Simulation summary

PtPd3 in I4/mmm, (100) surface, 5.8 Å film by DFT-HSE06 (remark: doubtful: it includes the strain energy of another functional's geometry) => specific surface energy 1.59 J m⁻²
In8PAs6Sb in Cm by DFT-r2SCAN => theoretical energy separation between the highest filled and lowest empty states 0.000 eV
NiNbGe(100) surface in Pnma, 12.5 Å film by PBEsol+DMFT => largest persistent d-electron local moment in the paramagnet 0.297 μ_B, maximum equal-time d-shell moment 1.809 μ_B, mass enhancement m*/m 1.243
Al3PdRh2Zr3 in P-62m by MACE-MPA-0 (machine-learned potential) => ΔE_f -0.83 eV/atom
AlSe in P63mc, sheet, 1 layer by r2SCAN+D3(BJ) => E_vac − E_CBM 3.75 eV
TiHf2S4Se2 in C2/m, 2D slab, 2 layers by optPBE-vdW => IP 5.93 eV
2H-niobium disulfide, substitutional yttrium impurity at the niobium site, 1 in 8 by rVV10 => ΔE_sub -0.18 eV
VTa4Si in Amm2 by DFT-PBEsol => average volume per atom 16.2 A^3/atom
pyrochlore lead pyrotantalate in Fd-3m by DFT-PBEsol => average volume per atom 13.9 A^3/atom
ilmenite-type magnesium metagermanate(10-11) surface, 8.2 Å film by GW (G0W0 from r2SCAN) => theoretical band gap 5.49 eV; vs measured: bulk MgGeO3 (Pbca): optical gap 5.68 eV (polycrystal, 295 K, diffuse reflectance)
ordered GeS0.5Te0.5(010) surface in P21/m, 6.0 Å film by DFT-HSE06 => theoretical band gap 1.31 eV
PuB2C in R-3m by DFT-HSE06 => average DOS within approximately ±0.4 eV of the Fermi level 0.282 states/eV per atom, DOS spin polarization near E_F 42.02 %, largest single-site spin moment (m_max) 4.479 μ_B
Mg4Sc3Ag in P4/mmm, (110) surface, 12.3 Å film by DFT (LDA) => average DOS within approximately ±0.2 eV of the Fermi level 1.058 states/eV per atom
CoFePI in Pmm2, 2D slab, 1 layer by rev-vdW-DF2 => cleavage energy E_cl 0.60 J m⁻²
WHf23O6 in C2 by DFT-HSE06 => average DOS within approximately ±0.4 eV of the Fermi level 0.417 states/eV per atom
Ir9HfSc2 in P4/mmm, neutral interstitial oxygen, 24-atom cell, from the pure elements by GAM (remark: doubtful: it includes the strain energy of another functional's geometry) => E_form 0.95 eV
5H-AlCaSi, substitutional arsenic impurity at the silicon site (site 3 of 3), 1 in 20 by DFT (LDA) => average DOS within approximately ±0.4 eV of the Fermi level 0.343 states/eV per atom
PtSn2TiSe8 in P3m1, neutral selenium vacancy (site 7 of 8), 36-atom cell, from the pure elements by rVV10 => E_form 0.97 eV
CdZn4SeTe4 in R3m, (11-20) surface, 4.3 Å film by DFT-PBEsol => specific surface energy 0.24 J m⁻²
BiGaNi2Hf2(100) surface in I-42d, 8.5 Å film by DFT-PBEsol => specific surface energy 1.88 J m⁻²
PdHfSi(010) surface in P21/m, 3.9 Å film by rev-vdW-DF2 => theoretical band gap 0.17 eV
C14 Laves phase Tc2Sc by DFT-PBEsol => average DOS within approximately ±0.4 eV of the Fermi level 0.914 states/eV per atom
TaVB3 in Cmcm by DFT-r2SCAN => ΔE_f -0.81 eV/atom
Nb2O2F3 in C2/c, substitutional sulfur impurity at the oxygen site, 1 in 8 by SOGGA => average DOS within approximately ±0.4 eV of the Fermi level 0.355 states/eV per atom